Q: What does PET-OMat-S (machine-learned potential) give for Zn₇Pt₃ (space group Amm2)?
A: The compression modulus is 117 GPa.

Task: estimate the PET-OMat-S (machine-learned potential) result for RhCo3Ag2 (space group Amm2).
Answer: compression modulus 146 GPa

Task: estimate the PET-OMat-S (machine-learned potential) result for BiIn₂Ni₅ (space group I4/mmm).
Answer: compression modulus 123 GPa

Task: estimate the GGA-PBEsol result for Hg₃GeS₂Se₂ (space group Cmmm).
Answer: compression modulus 75 GPa

Q: What does r²SCAN give for PdOsSc₂ (space group P4/mmm) (on the lattice of Sc2OsNi)?
A: The compression modulus is 187 GPa.

Task: estimate the PET-OMat-S (machine-learned potential) result for Ga₃In₄P₃As₄ (space group R3m).
Answer: compression modulus 56 GPa

Task: estimate the PET-OMat-S (machine-learned potential) result for Cd₃MgTe₄ (space group P4̄m2).
Answer: compression modulus 35 GPa

Q: What does GGA-PBEsol give for Sn₆AgCu (space group R3̄)?
A: The compression modulus is 63 GPa.

Q: What does GGA-PBEsol give for purple gold (AuAl₂)?
A: The compression modulus is 116 GPa.

Task: estimate the SevenNet-0 (machine-learned potential) result for CoFe₂B₂ (space group Immm).
Answer: compression modulus 269 GPa

Q: What does PET-OMat-S (machine-learned potential) give for HfSnK₂Se₄ (space group P1̄)?
A: The compression modulus is 35 GPa.

Q: What does GGA-PBEsol give for SrHOBr (space group P6₃mc)?
A: The compression modulus is 37 GPa.

Task: estimate the PET-MAD-S 1.6+D3(BJ) (machine-learned potential) result for NaClF₆ (space group R3̄).
Answer: compression modulus 26 GPa

Q: What does HSE12s give for InLi₃ (space group I4/mmm)?
A: The compression modulus is 25 GPa.

Q: What does MACE-MPA-0 (machine-learned potential) give for Zn₃Hg₂Mg₂S₇ (space group Cm)?
A: The compression modulus is 59 GPa.

Q: What does PET-OMat-S (machine-learned potential) give for GaAl₄Pt (space group P4/mmm)?
A: The compression modulus is 88 GPa.

Q: What does GGA-PBEsol give for rock-salt scandium monophosphide (space group Fm3̄m)?
A: The compression modulus is 104 GPa.

Q: What does PET-OMAD-S (machine-learned potential) give for HfPd4Al3 (space group R-3m)?
A: The compression modulus is 156 GPa.

Task: estimate the EAM (force field) result for Co₂Mg (space group Fd3̄m).
Answer: compression modulus 130 GPa

Task: estimate the PET-OMat-S (machine-learned potential) result for AlGaPt₂Zr₂ (space group P6̄m2).
Answer: compression modulus 144 GPa

Task: estimate the GGA-PBEsol result for NiCo6Pt (space group P-6m2).
Answer: compression modulus 246 GPa

Q: What does GGA-PBEsol give for AlCo₇ (space group Fm3̄m)?
A: The compression modulus is 221 GPa.

Task: estimate the r²SCAN result for FeSbP (space group Pmn2₁).
Answer: compression modulus 141 GPa

Task: estimate the PET-OMAD-S (machine-learned potential) result for RhTa (space group Pmma).
Answer: compression modulus 238 GPa

Q: What does PET-OMat-S (machine-learned potential) give for CsKCdPb (space group Ama2)?
A: The compression modulus is 9 GPa.

Q: What does PET-OMat-S (machine-learned potential) give for Ni₂FeTe₄ (space group C2/m)?
A: The compression modulus is 62 GPa.

Q: What does MACE-MPA-0 (machine-learned potential) give for Ni₆CoFe (space group Pmm2)?
A: The compression modulus is 210 GPa.

Task: estimate the PET-OMAD-S (machine-learned potential) result for HgZnSe2 (space group Cm) (Cm order with 54% unlike pairs).
Answer: compression modulus 55 GPa

Q: What does r²SCAN give for AlGa₂As₃ (space group C222)?
A: The compression modulus is 74 GPa.

Q: What does DFT-LDA give for rock-salt stannous selenide (space group Fm3̄m) (started as Pmmn)?
A: The compression modulus is 59 GPa.
Experimentally, SnSe (GeS-type orthorhombic (Phase I), Pnma) has a bulk modulus of 39.8 GPa (powder, 300 K, EOS fit to synchrotron XRD P-V data).

Q: What does GGA-PBEsol give for NbZrCrN₃ (space group I4mm)?
A: The compression modulus is 251 GPa.

Task: estimate the PET-OMAD-S (machine-learned potential) result for LiTaOsSn (space group F-43m).
Answer: compression modulus 179 GPa